Calculated properties

Y3CrO6 (space group Cmc21)
functional: r²SCAN
max. atomic spin moment ms: 2.830 μ_B

Si11C (space group Pm), -1% biaxial strain in the (001) plane
functional: PBEsol
density of states within about 0.4 eV of the Fermi energy: 0.077 states/eV per atom

HfNb7N8 (space group Pmmm)
functional: vdW-DF-C09
mean atomic volume: 11 Å³/atom

tetragonal tungsten trioxide (space group P4/nmm), +2.25% uniaxial strain along [001], other dimensions held
functional: PBEsol
calculated bandgap: 0.5 eV
expt.: unstrained WO3 (monoclinic, P21/c): band gap 2.8 eV

BaMnSb2 (space group I4/mmm)
functional: SevenNet-0 (machine-learned potential)
mean atomic volume: 31 Å³/atom
expt.: volume 31.22 Å³/atom (diffraction)

paraelectric cesium dihydrogen phosphate, -0.75% biaxial strain in the (001) plane
functional: PBE
mean atomic volume: 15 Å³/atom
expt.: unstrained CsH2PO4 (P21/m): volume 14.67 Å³/atom (diffraction)

ordered Hf0.25Ti0.75Si (space group Pmn2_1), Pmn21 order with 40% unlike pairs
functional: r²SCAN
density of states within about 0.4 eV of the Fermi energy: 0.352 states/eV per atom
energy per atom referenced to the P21/m-ordered phase with 30% unlike pairs: -0.787 meV atom⁻¹

CoNiCu (space group Imm2)
functional: PET-OMat-S (machine-learned potential)
ΔEf: 0.1 eV/atom

FePdCo2 (space group I4/mmm), +1.2% biaxial strain in the (001) plane
functional: CHGNet 0.3.0 (machine-learned potential)
mean atomic volume: 12 Å³/atom

ordered MgS0.25Se0.25Te0.5 (space group Aem2)
functional: PBEsol
me*: 0.19 mₑ

CaZn3S4 (space group P3m1)
functional: PET-OMAD-S (machine-learned potential)
remark: without LO-TO splitting
highest-frequency Γ mode without LO–TO splitting: 376 cm^-1

ordered KI0.5Br0.5 (space group P4/mmm)
functional: revPBE
me*: 0.37 mₑ

cubic barium stannate (space group Pm-3m), started as Pm-3m
functional: PBE
mean atomic volume: 15 Å³/atom
expt.: volume 13.87 Å³/atom (diffraction)

ordered Mg0.4Cd0.2Zn0.4O (space group R3m), -3% uniaxial strain along [0001]
functional: r²SCAN
me*: 0.26 mₑ

ordered CdSn0.5Ge0.5O3 (space group R3), +2.4% biaxial strain in the (0001) plane
functional: LDA
me*: 0.12 mₑ

Sr2HfRuO6 (space group C2/m), +0.5% biaxial strain in the (100) plane
functional: PBEsol
unit-cell edge length a: 9.747 angstrom
unit-cell parameter b: 5.654 angstrom
lattice parameter c: 5.701 angstrom
ρ_calc: 7.161 g cm⁻³
nearest-neighbor distance averaged over all atoms: 2.101 angstrom
d_min(O–first shell): 1.969 angstrom